Simulation summary

Crystal, Symmetry, Case, Functional, Remark, Calculated band gap [eV], experimental value
monoclinic double perovskite Ba2NdNbO6, C2/m, -, PBEsol0, -, 4.7, "Ba2NdNbO6 (C2/m): band gap = 3.9 eV (nanostructure, UV-visible absorption)"
B20 MnSi, -, -2.4% biaxial strain in the (001) plane, PBE, -, 0.0, "unstrained MnSi (P213): band gap = 0 eV (a metal, no gap)"
B1 CsBr, -, -, LDA, -, 3.9, CsBr (Pm-3m): band gap = 7.3 eV
InGa5P6, Cm, -, PBE, -, 1.1, -
MgCuP, Pnma, "+2% biaxial strain in the (100) plane, other dimensions held", WC, doubtful: the gap is so narrow that the bands may be crossed or inverted, 0.1, -
InGa3Al2As6, P3m1, -, vdW-DF-C09, -, 0.3, -
KO3Cl phase II, R3m, on the lattice of KO3Br, r2SCAN, -, 5.6, unstrained KO3Cl (P21/m): band gap = 8.0 eV (reflection and photoemission yield spectra)
paraelectric SbSI, Pnma, -, HSE06@PBE, -, 2.3, "band gap = 1.89 eV (paraelectric orthorhombic Pnma, single crystal, 300 K, optical absorption spectroscopy)"
ordered Hf0.25Zr0.5Ti0.25O2, C222, "+3.6% biaxial strain in the (001) plane, other dimensions held", PBEsol, -, 2.9, -
Sr2HfPbO6, I4/m, -, HSE06@PBE, -, 3.7, -
InGaAlN3, P3m1, -, HSE06@PBE, -, 1.6, -
Zr2Pd5Zn5, Cm, -, r2SCAN, -, 0.0, -
LiCuBr2, Pmn21, on the lattice of LiCuCl2, HSEsol, -, 3.0, -
ordered LiTa0.5Nb0.5S3, R3, -, PBEsol, -, 0.7, -
ordered GaTe0.25Se0.5S0.25, P3m1, -1.5% biaxial strain in the (0001) plane, HSE06, -, 1.3, -
RbPb2PBr2, P-6m2, "+2% biaxial strain in the (0001) plane, other dimensions held", PBE, -, 0.2, -